DFT results

Ni3Rb2S4 (Fmmm, #69), uniaxially strained by -1.5% along [010]
functional: PBEsol
lattice constant a: 5.843 Å
cell length b: 9.710 Å
c: 13.64 Å
theoretical density: 4.079 g/cc
average distance from each atom to its closest neighbor: 2.427 Å
smallest first-neighbour distance of sulfur: 2.174 Å
measured: Ni3Rb2S4 (Fmmm): a = 9.926, b = 13.649, c = 5.875 Å (powder X-ray diffraction, on the paper's own axes)

BAlN2 (P3m1, #156)
functional: GW (G0W0 from PBE)
calculated minimum direct energy gap: 6.470 eV

β-NaS, (0001) biaxial strain, ε = +1%
functional: PBEsol
conduction-band effective mass: 0.51 m₀

Cr4CN3 (Cmmm, #65)
functional: PBEsol
enthalpy of formation: -0.4 eV atom⁻¹